{"formula": "monoclinic PtCo₃GeSi₃", "sg": "Pm", "case": "(001) in-plane biaxial strain of -1.2%", "xc": "vdW-DF-cx", "DOS at EF [states/eV per atom]": 0.288}
{"formula": "cubic Mn₃ZnN", "sg": "Pm3̄m", "xc": "PBE", "average DOS within approximately ±0.2 eV of the Fermi level [states/eV per atom]": 0.748, "spin polarization around the Fermi energy [%]": -16.00, "largest atomic spin magnetic moment [Bohr magnetons]": 1.272, "expt.": "ordered moment 0.617 μB (cubic, for Mn, 4.2 K, Mn I site)"}
{"formula": "orthorhombic bismuth antimonate (BiSbO₄)", "sg": "Cmmm", "case": "uniaxial [001] strain of +2.4%", "xc": "PBE", "remark": "without LO-TO splitting", "highest optical phonon frequency at Γ [cm^-1]": 659, "expt.": "unstrained BiSbO4 (C2/c): highest zone-centre phonon 783 cm⁻¹ (powder, Raman)"}
{"formula": "monoclinic W₂SeTe₃", "sg": "C2/m", "xc": "MACE-MPA-0 (machine-learned potential)", "remark": "doubtful: it includes the strain energy of another functional's geometry", "relative energy vs. the Imm2 ordering with 36% heteroatomic pairs [meV atom⁻¹]": -3.330}
{"formula": "tetragonal zirconium diselenide (ZrSe₂)", "sg": "P4₂/nmc", "xc": "MACE-MPA-0 (machine-learned potential)", "remark": "without LO-TO splitting", "highest optical phonon frequency at Γ [cm^-1]": 200}
{"formula": "rhombohedral Zr₂CO", "sg": "R3̄m", "xc": "r²SCAN", "average DOS within approximately ±0.4 eV of the Fermi level [states/eV per atom]": 0.300}
{"formula": "fcc calcium", "sg": "Fm3̄m", "xc": "r²SCAN+rVV10", "average DOS within approximately ±0.2 eV of the Fermi level [states/eV per atom]": 1.153, "intraband plasma frequency ωp (isotropic average) [eV]": 4.611, "orientationally averaged ρλ figure of merit [10⁻¹⁶ Ω m²]": 12.79}
{"formula": "CrPtS4", "sg": "P2/m", "xc": "rev-vdW-DF2", "magnetic moment per atom [Bohr magnetons per atom]": 0.40}
{"formula": "trigonal In₃GaN₂As₂", "sg": "P3m1", "xc": "r²SCAN", "average DOS within approximately ±0.2 eV of the Fermi level [states/eV per atom]": 0.088}
{"formula": "tetragonal MgLaScO₄", "sg": "I4mm", "case": "P = 4 GPa", "xc": "PBE", "calculated band-gap energy [eV]": 2.69}
{"formula": "monoclinic Ga₃AlO₆", "sg": "Cm", "case": "(010) in-plane biaxial strain of -2.25%", "xc": "PBEsol", "unit cell dimension a [Å]": 11.92, "unit-cell edge length b [Å]": 3.068, "lattice parameter c [Å]": 5.638, "mass density [g cm⁻³]": 5.503, "⟨dNN⟩ [Å]": 1.819, "min. Al–1NN distance [Å]": 1.759}
{"formula": "orthorhombic yttrium orthoaluminate (YAlO₃)", "sg": "Imma", "case": "(001) in-plane biaxial strain of -1%", "xc": "LDA", "effective mass of electrons [m_e]": 0.77}
{"formula": "orthorhombic indium niobate (InNbO₄)", "sg": "Pban", "xc": "PBE", "enthalpy of formation [eV per atom]": -2.14}
{"formula": "tetragonal Pb₂HfTiO₆", "sg": "P4/mmm", "xc": "PBEsol", "remark": "without LO-TO splitting", "highest optical phonon frequency at Γ [cm^-1]": 748}
{"formula": "tetragonal Cs₃ZnBr₅", "sg": "I4/mcm", "xc": "r²SCAN", "remark": "doubtful", "hole effective mass (harmonic mean over directions) [m_e]": 2.188}
{"formula": "tetragonal Sr₂TiSnO₆", "sg": "P4/mmm", "xc": "SCAN", "calculated band-gap energy [eV]": 2.29}
{"formula": "hexagonal CaMg₄Zr", "sg": "P6̄m2", "xc": "MACE-MPA-0 (machine-learned potential)", "enthalpy of formation [eV per atom]": 0.04}
{"formula": "Ga2O3", "sg": "R3m", "xc": "PBEsol", "relative energy E_rel (reference: C2/m structure) [meV atom⁻¹]": 71.55}
{"formula": "orthorhombic InAlP₂", "sg": "Ima2", "xc": "SevenNet-l3i5 (machine-learned potential)", "V/N [Å³ per atom]": 23.5}
{"formula": "monoclinic Cd₆ZnSTe₆", "sg": "Cm", "case": "(100) in-plane biaxial strain of +1%", "xc": "PBEsol", "effective mass of electrons [m_e]": 0.06}
{"formula": "trigonal Cd₃Se₂Te", "sg": "P3m1", "case": "+2.25% axial strain along [0001] at fixed cross-section", "xc": "PBEsol", "⟨dNN⟩ [Å]": 2.685, "min. Se–1NN distance [Å]": 2.653, "maximum first-shell bond length around selenium [Å]": 2.684}
{"formula": "orthorhombic In₂Au₂SbAs₂P", "sg": "Pmm2", "xc": "PW91", "average DOS within approximately ±0.2 eV of the Fermi level [states/eV per atom]": 0.401}
{"formula": "WNbO4", "sg": "Cmmm", "xc": "MACE-MPA-0 (machine-learned potential)", "remark": "doubtful: it relaxed to a cell whose proportions differ from the given one's by over 8%", "softest optical mode frequency at q = 0 (negative if unstable) [cm^-1]": -74.03}
{"formula": "tetragonal Ba₂PbSnO₆", "sg": "P4/mmm", "case": "(001) in-plane biaxial strain of -2.25%", "xc": "PBEsol", "calculated band-gap energy [eV]": 0.00}
{"formula": "tetragonal W₁₀RuNi₄", "sg": "P4₂/mnm", "xc": "PBE", "enthalpy of formation [eV per atom]": 0.05}
{"formula": "B2 IrAl", "sg": "Pm-3m", "case": "at 1.5 GPa", "xc": "PBEsol", "remark": "doubtful", "average DOS within approximately ±0.2 eV of the Fermi level [states/eV per atom]": 0.262}
{"formula": "hexagonal Ag2O", "sg": "P-3m1", "case": "+1% uniaxial strain along [11-20]", "xc": "PBE", "unit cell dimension a [Å]": 3.199, "lattice parameter c [Å]": 4.968, "mass density [g cm⁻³]": 8.683, "⟨dNN⟩ [Å]": 2.340, "min. Ag–1NN distance [Å]": 2.340, "maximum first-shell bond length around silver [Å]": 2.344, "expt.": "Ag2O (CdI2 type (C6), P-3m1): a = 3.072, c = 4.941 Å (high-pressure phase); unstrained Ag2O (cubic, Pn-3m): density 7.143 g/cm³ (289.8 K)"}
{"formula": "3C-silver", "xc": "PBEsol", "V/N [Å³ per atom]": 16.7, "expt.": "volume 17.06 Å³/atom (diffraction)"}
{"formula": "Co2PdPtCu4", "sg": "P4mm", "xc": "WC", "magnetic moment per atom [Bohr magnetons per atom]": 0.48}
{"formula": "cubic Mn₃S₄", "sg": "Fd3̄m", "case": "(111) in-plane biaxial strain of +1.2%", "xc": "PBE", "average DOS within approximately ±0.4 eV of the Fermi level [states/eV per atom]": 0.609, "spin polarization around the Fermi energy [%]": 58.06, "largest atomic spin magnetic moment [Bohr magnetons]": 3.713}
{"formula": "HfSSe", "case": "sheet", "xc": "LDA", "electron affinity (EA) [eV]": 5.42}
{"formula": "rhombohedral strontium hafnate (SrHfO₃)", "sg": "R3m", "case": "P = 5 GPa", "xc": "RPBE", "remark": "doubtful", "calculated direct gap Eg,dir [eV]": 4.117, "expt.": "SrHfO3 (Pnma): band gap 6.1 eV (film, spectroscopic ellipsometry)"}